First-principles data

With SevenNet-0 (machine-learned potential), we obtain for InAlO3 (space group R32) a bulk modulus B of 180 GPa.
Calculations on Cu3CSe (space group Pmmm) (+0.5% uniaxial strain along [100]) with GGA-PBE yield a lattice parameter a of 2.804 Å, a lattice constant b of 3.832 Å, a cell parameter along the c axis of 6.501 Å, a ρ of 6.694 g/cc, a mean nearest-neighbour distance of 2.096 Å and a shortest bond length from Cu to its first coordination sphere of 1.916 Å.
Calculations on PbZrO2Se (space group P4/mmm) with GGA-PBEsol yield a min. optical phonon freq. at Γ (imag. as negative) of -193.7 cm-1.
Calculations on a two-dimensional crystal of MnSb2Se2Te2 with HSE06 yield a maximum site-projected spin moment of 4.427 μ_B.
With SCC-DFTB (tight binding), we obtain for Ag (space group R-3m) (-1.5% uniaxial strain along [1-100]) a density of states N(E) averaged over approximately EF ± 0.2 eV of 0.342 states/eV per atom, a ⟨vF⟩ of 11.26 10⁵ m/s, a ΔE vs. the undeformed cell of 0.697 meV per atom and a uniaxial tensile stress (negative in compression) of -0.632 GPa.
As measured, HfO2 (phase not stated) has a band gap of 5.68 eV. With HSE06, we obtain for rutile HfO2 a computed energy band gap of 5.63 eV.
In the lab, unstrained BAs (zinc blende, F-43m) shows a highest zone-centre phonon of 698 cm⁻¹ (single crystal, 294 K, Raman spectroscopy). Calculations on cubic BAs (space group F-43m) (-2.4% biaxial strain in the (001) plane, other dimensions held) with PET-OMat-S (machine-learned potential) (remark: without LO-TO splitting) yield a highest phonon wavenumber at q = 0 (without LO–TO splitting) of 719 cm-1.
Calculations on Li5NiOF5 (space group P4/mmm) with PBE+U yield a lattice parameter a of 2.895 Å and a cell parameter along the c axis of 12.35 Å.
With GGA-PBE, we obtain for Al3P2As (space group Imm2) a formation energy per atom of -0.58 eV atom⁻¹.
Calculations on Pd5Hg (space group P3m1) (+1% biaxial strain in the (11-20) plane, other dimensions held) with SevenNet-0 (machine-learned potential) yield a ΔE vs. the undeformed cell of 3.039 meV per atom and a mean in-plane normal stress in the tension-positive convention of 2.862 GPa.
With PET-OMAD-S (machine-learned potential), we obtain for Ta4GeC3 (space group P-43m) (+0.5% uniaxial strain along [001]) a ΔE vs. the undeformed cell of 0.171 meV per atom and a uniaxial tensile stress (negative in compression) of 0.704 GPa.
Calculations on MgGeN2 (space group P3m1) with r²SCAN (remark: without LO-TO splitting) yield a highest phonon wavenumber at q = 0 (without LO–TO splitting) of 834 cm-1.